{"formula": "monoclinic ordered NiGe0.25Si0.75", "sg": "#6", "case": "pressure: 16 GPa", "xc": "RPBE", "computed electronic band gap [eV]": 0.00}
{"formula": "Na5H7Se4O18", "sg": "P-1", "case": "+1.2% biaxial strain in the (010) plane", "xc": "PET-OMat-S+D3(BJ) (machine-learned potential)", "average volume per atom [Å³ per atom]": 12.1, "experimental value": "unstrained Na5H7Se4O18 (P-1): volume 11.94 Å³/atom (diffraction)"}
{"formula": "tetragonal ZrNbCN", "sg": "#123", "xc": "PBEsol", "C13 [GPa]": 115.8, "C33 [GPa]": 579.4, "C44 [GPa]": 148.2, "isotropic Poisson ratio (VRH)": 0.235, "vL (polycrystal) [km/s]": 8.398, "vt (polycrystal) [km/s]": 4.941}
{"formula": "orthorhombic ordered Hf0.5Zr0.5Ge", "sg": "#65", "case": "pressure: 5 GPa", "xc": "PBE", "average volume per atom [Å³ per atom]": 18.4}
{"formula": "Hf2CN", "sg": "C2/m", "case": "-2% uniaxial strain along [100]", "xc": "PBE", "density of states within about 0.4 eV of the Fermi energy [states/eV per atom]": 0.199}
{"formula": "trigonal GaAl2Sb2As", "sg": "#156", "xc": "r²SCAN", "hole effective mass (harmonic mean over directions) [m0]": 0.138}
{"formula": "orthorhombic LiHfZr2", "sg": "#25", "case": "-0.75% uniaxial strain parallel to [001]", "xc": "MACE-MPA-0 (machine-learned potential)", "E_strained − E_unstrained [meV atom⁻¹]": 0.177, "uniaxial normal stress (compression negative) [GPa]": -0.340}
{"formula": "tetragonal SrIn2Si2", "sg": "#139", "xc": "PBE", "C33 [GPa]": 64.91, "C44 [GPa]": 20.80, "isotropic Poisson ratio (VRH)": 0.382, "vL (polycrystal) [km/s]": 3.587, "vt (polycrystal) [km/s]": 1.566, "ΘD (elastic) [K]": 179.6}
{"formula": "monoclinic CuAlMo2Se8", "sg": "#3", "xc": "PBE", "formation energy from the elements [eV/atom]": -0.27}
{"formula": "trigonal ordered Al1.5Ga1.5N2As", "sg": "#156", "xc": "LDA", "formation energy from the elements [eV/atom]": -0.68}
{"formula": "trigonal Sn2CdSeTe2", "sg": "#156", "xc": "PET-OMat-S (machine-learned potential)", "lowest Γ-point phonon frequency excluding acoustic modes (imaginary reported as negative) [cm⁻¹]": 41.17}
{"formula": "orthorhombic ordered InP0.75As0.25", "sg": "#38", "xc": "PBEsol", "a [Å]": 4.196, "length of lattice vector b [Å]": 8.390, "c-axis length [Å]": 11.85, "density [g/cm^3]": 4.992, "mean nearest-neighbor separation [Å]": 2.556, "shortest As–neighbor distance in the first coordination shell [Å]": 2.603}
{"formula": "trigonal AgInBr2", "sg": "#164", "case": "under biaxial strain of +3% in the (0001) plane", "xc": "MACE-MPA-0 (machine-learned potential)", "E_strained − E_unstrained [meV atom⁻¹]": 3.964, "average of the two in-plane principal stresses (tension taken as positive) [GPa]": 0.647}
{"formula": "In4SbAs3", "sg": "P-43m", "xc": "rSCAN", "formation energy from the elements [eV/atom]": -0.33}
{"formula": "tetragonal NiCu3Al4", "sg": "#123", "case": "under biaxial strain of +1.5% in the (110) plane", "xc": "PBEsol", "a [Å]": 2.942, "c-axis length [Å]": 11.85, "density [g/cm^3]": 5.789, "mean nearest-neighbor separation [Å]": 2.517, "shortest Al–neighbor distance in the first coordination shell [Å]": 2.477, "longest Al–X distance (X = first-shell neighbor) [Å]": 3.027}
{"formula": "HgZnS2", "sg": "P63mc", "xc": "PBE+D3(BJ)", "hole effective mass (harmonic mean over directions) [m0]": 0.176, "polycrystalline shear modulus in the Voigt-Reuss-Hill approximation [GPa]": 20.33, "E_Hill [GPa]": 55.12, "C11 [GPa]": 86.05, "C12 [GPa]": 49.28}
{"formula": "cubic antiperovskite Ca3GeO", "sg": "Pm-3m", "xc": "revPBE+D3(BJ)", "formation energy from the elements [eV/atom]": -1.68}
{"formula": "monoclinic Bi2RuFeO6", "sg": "#12", "xc": "r²SCAN", "a [Å]": 5.913, "length of lattice vector b [Å]": 5.437, "c-axis length [Å]": 7.899, "density [g/cm^3]": 8.774, "mean nearest-neighbor separation [Å]": 2.029, "∠(a, c) of the conventional cell [deg]": 90.84}
{"formula": "ZrRuSi", "sg": "P-62m", "case": "at 3 GPa", "xc": "PBE", "density of states within about 0.2 eV of the Fermi energy [states/eV per atom]": 0.434}
{"formula": "rhombohedral Li2GeMoO6", "sg": "#148", "case": "[11-20], [1-100] shear strain component = +1.5%", "xc": "optB88-vdW", "computed lowest direct band-gap energy E_dir [eV]": 2.352}
{"formula": "monoclinic ordered SnS1.25Te0.75", "sg": "#8", "case": "under biaxial strain of +1.5% in the (100) plane", "xc": "PBE+D3(BJ)", "average volume per atom [Å³ per atom]": 26.3}
{"formula": "fluorite-type nickel disilicide", "case": "pressure: 4 GPa", "xc": "PET-MAD-S 1.6 (machine-learned potential)", "remark": "without LO-TO splitting", "highest optical phonon frequency at Γ [cm⁻¹]": 345}
{"formula": "monoclinic Sn3TeSSe4", "sg": "#8", "xc": "vdW-DF-cx", "computed electronic band gap [eV]": 0.15}
{"formula": "Pb3CdTe4", "sg": "Imma", "case": "-1.6% biaxial strain in the (100) plane", "xc": "PET-OMAD-S (machine-learned potential)", "E_strained − E_unstrained [meV atom⁻¹]": 6.489, "average of the two in-plane principal stresses (tension taken as positive) [GPa]": -2.141}
{"formula": "HfGeO4", "sg": "P-4m2", "xc": "PBE", "density [g/cm^3]": 8.052, "mean nearest-neighbor separation [Å]": 1.947, "a [Å]": 3.444, "c-axis length [Å]": 5.478, "mean Ge-site bond distance (CN = 4) [Å]": 1.920}
{"formula": "orthorhombic NiVO3", "sg": "#63", "xc": "MACE-MPA-0 (machine-learned potential)", "lowest Γ-point phonon frequency excluding acoustic modes (imaginary reported as negative) [cm⁻¹]": 71.61}
{"formula": "trigonal hafnium(IV) oxide (HfO2)", "sg": "#152", "xc": "SevenNet-l3i5+D3(BJ) (machine-learned potential)", "remark": "doubtful", "energy relative to the rutile phase [meV atom⁻¹]": 367.6}
{"formula": "TaWMo2N4", "sg": "Pmm2", "xc": "PBE", "density of states within about 0.4 eV of the Fermi energy [states/eV per atom]": 0.474}
{"formula": "clinopyroxene MgGeO3", "sg": "C2/c", "case": "+3.6% uniaxial strain along [001]", "xc": "rigid-ion Morse (force field)", "average volume per atom [Å³ per atom]": 12.4, "experimental value": "unstrained MgGeO3 (C2/c): volume 10.88 Å³/atom (293 K, diffraction)"}
{"formula": "trigonal Hf5TiN6", "sg": "#164", "xc": "WC", "density of states within about 0.4 eV of the Fermi energy [states/eV per atom]": 0.318}
{"formula": "monoclinic ordered In0.5Ga1.5O3", "sg": "#8", "case": "under biaxial strain of +1% in the (010) plane", "xc": "GFN1-xTB (tight binding)", "average volume per atom [Å³ per atom]": 12.0}
{"formula": "θ-tantalum(III) nitride", "sg": "#187", "case": "+1.6% uniaxial strain parallel to [1-100]", "xc": "vdW-DF", "lowest Γ-point phonon frequency excluding acoustic modes (imaginary reported as negative) [cm⁻¹]": 480.7}